{"compound": "TiSn₃O₈", "space_group": "Immm", "system": "ε_biax = +2% in the (001) plane, all other strains zero", "method": "HSE06", "calculated smallest direct gap [eV]": 3.397, "hole effective mass m_h* harmonically averaged over directions [m0]": 1.581, "strain energy E_s [meV per atom]": 15.90, "direction-averaged in-plane stress σ_ip (positive for tension) [GPa]": 10.97}
{"compound": "cesium uranate", "space_group": "Cmmm", "method": "HSE06", "longest Cs–X distance (X = first-shell neighbor) [Å]": 3.082}
{"compound": "Sr₂Zn₃Ga₄Sn", "space_group": "P-4m2", "method": "PET-MAD-S 1.6 (machine-learned potential)", "formation energy [eV per atom]": -0.41}
{"compound": "Y3Pd2Ga7", "space_group": "R-3m", "system": "on the lattice of Y3Pd2Al7", "method": "PBEsol", "average DOS within approximately ±0.4 eV of the Fermi level [states/eV per atom]": 0.448}
{"compound": "MgCdZn₄Se₆", "space_group": "P3m1", "method": "PBE0-1/3", "calculated smallest direct gap [eV]": 3.255}
{"compound": "lithium cyanide", "space_group": "Pnma", "system": "+2.4% [001]/[010] shear strain", "method": "HSE06", "calculated smallest direct gap [eV]": 7.401, "strain energy E_s [meV per atom]": 0.105, "shear stress [GPa]": 0.088}
{"compound": "BaSbS₂F", "space_group": "P2₁/c", "method": "r2SCAN+D3(BJ)", "mass per unit volume [g/cm^3]": 4.468, "mean distance to the closest neighbouring atom [Å]": 2.504, "lattice parameter a [Å]": 13.66, "unit-cell edge length b [Å]": 6.183, "lattice parameter c [Å]": 6.040, "cell angle beta (conventional cell) [°]": 94.14}
{"compound": "Li5SbO4", "space_group": "C2/m", "method": "TPSS", "average DOS within approximately ±0.2 eV of the Fermi level [states/eV per atom]": 0.340}
{"compound": "C15 NbCr₂", "space_group": "Fd-3m", "system": "-1% uniaxial strain parallel to [110]", "measured": "unstrained NbCr2 (Fd-3m): volume = 14.13 Å³/atom (diffraction)", "method": "PBEsol", "volume per atom [Å³/atom]": 13.5}
{"compound": "C40 CrSi2", "space_group": "P6222", "measured": "band gap = 0.35 eV", "method": "MVS", "calculated bandgap energy [eV]": 0.28}
{"compound": "RbKSrCr₂O₈", "space_group": "R3m", "system": "ε_biax = +4.5% in the (0001) plane, all other strains zero", "method": "PBEsol", "strain energy E_s [meV per atom]": 15.19, "direction-averaged in-plane stress σ_ip (positive for tension) [GPa]": 3.152}
{"compound": "BaPt", "space_group": "P6₃/mmc", "measured": "volume = 30.01 Å³/atom (293 K, diffraction)", "method": "PBEsol", "volume per atom [Å³/atom]": 29.2}
{"compound": "MoW8", "space_group": "I4/mmm", "method": "MACE-MPA-0 (machine-learned potential)", "elastic stiffness constant C44 [GPa]": 137.8, "Hill-averaged Poisson ratio": 0.319, "longitudinal sound speed in the polycrystalline material [km s⁻¹]": 5.555, "aggregate shear-wave velocity V_S [km s⁻¹]": 2.864, "Debye temperature from elastic constants [K]": 379.1}
{"compound": "La3Ni2Sn7", "space_group": "Cmmm", "system": "-0.8% uniaxial strain along [010]", "method": "PBEsol", "calculated bandgap energy [eV]": 0.00}
{"compound": "CH₃Cl", "space_group": "P2₁/c", "method": "HSE06+D3(BJ)", "remark": "doubtful: it includes the strain energy of another functional's geometry", "formation energy [eV per atom]": -0.31}
{"compound": "Sr2Y2O2S3", "space_group": "C2/m", "method": "PBEsol", "remark": "doubtful", "hole effective mass m_h* harmonically averaged over directions [m0]": 0.698}
{"compound": "CMn2", "space_group": "P-3m1", "method": "HSE06", "elastic stiffness constant C13 [GPa]": 35.10, "elastic stiffness constant C33 [GPa]": 248.3, "elastic stiffness constant C44 [GPa]": 51.65, "max. atomic spin moment m_s [Bohr magnetons]": 3.147, "Hill-averaged Poisson ratio": 0.224, "longitudinal sound speed in the polycrystalline material [km s⁻¹]": 6.162}
{"compound": "NiFe₃O₆", "space_group": "Cmmm", "method": "PBEsol", "remark": "not the ground state; doubtful: the cells may be in different spin or electronic states, so their differences needn't come from the stated change", "magnetization M [Bohr magnetons per atom]": 0.45}
{"compound": "W2Ni6SiGe3", "space_group": "I4mm", "method": "r²SCAN", "formation energy [eV per atom]": -0.02}
{"compound": "Ca2LaBiO6", "space_group": "R-3", "method": "MACE-MPA-0+D3(BJ) (machine-learned potential)", "bulk modulus B_0 [GPa]": 110}
{"compound": "TiCr₄Mo₂", "space_group": "R-3m", "method": "LAK", "calculated bandgap energy [eV]": 0.00}
{"compound": "Sc₃Ir₂Ag₃", "space_group": "P-62m", "method": "HSE06", "bulk modulus B_0 [GPa]": 109}
{"compound": "CaMgTi₄O₁₀", "space_group": "Amm2", "system": "-0.5% uniaxial strain parallel to [001]", "method": "r²SCAN", "volume per atom [Å³/atom]": 13.9}
{"compound": "Ce2FeGe4", "space_group": "Amm2", "system": "-1% uniaxial strain along [100]", "method": "PBEsol", "longest Fe–X distance (X = first-shell neighbor) [Å]": 2.349, "mean transverse strain ε_trans [%]": 0.253}
{"compound": "W₂MnPtNi₂", "space_group": "P4mm", "method": "PET-OMat-S (machine-learned potential)", "remark": "not the ground state", "elastic stiffness constant C44 [GPa]": 110.3, "Hill-averaged Poisson ratio": 0.111, "longitudinal sound speed in the polycrystalline material [km s⁻¹]": 3.235, "aggregate shear-wave velocity V_S [km s⁻¹]": 2.141, "Debye temperature from elastic constants [K]": 292.7}
{"compound": "LiHg2InSe2S2", "space_group": "P-4", "system": "+2% biaxial strain in the (001) plane", "method": "HSE03", "calculated bandgap energy [eV]": 1.28}
{"compound": "ZnSiSbAs", "space_group": "I2₁2₁2₁", "method": "PBEsol", "hole effective mass m_h* harmonically averaged over directions [m0]": 0.093}
{"compound": "AgSn", "space_group": "Cmmm", "method": "r²SCAN", "R at 589 nm [%]": 78.45, "real refractive index (589 nm)": 1.428, "real refractive index (193 nm)": 0.658, "extinction coefficient κ (λ = 193 nm)": 1.668}
{"compound": "HgMn3Se3Te", "space_group": "P3m1", "method": "WC", "remark": "not the ground state", "max. atomic spin moment m_s [Bohr magnetons]": 4.285}
{"compound": "Zn₂SbFe₃O₈", "space_group": "R-3m", "method": "r²SCAN", "volume per atom [Å³/atom]": 11.3}
{"compound": "cotunnite hafnium oxide", "system": "+3% (001) biaxial strain", "method": "SevenNet-0 (machine-learned potential)", "strain energy E_s [meV per atom]": 19.11, "direction-averaged in-plane stress σ_ip (positive for tension) [GPa]": 9.585}
{"compound": "AuAlSnSe₄", "space_group": "C2", "system": "C2-type ordering", "method": "r²SCAN", "hole effective mass m_h* harmonically averaged over directions [m0]": 1.368, "median optical transition energy E_med [eV]": 3.794}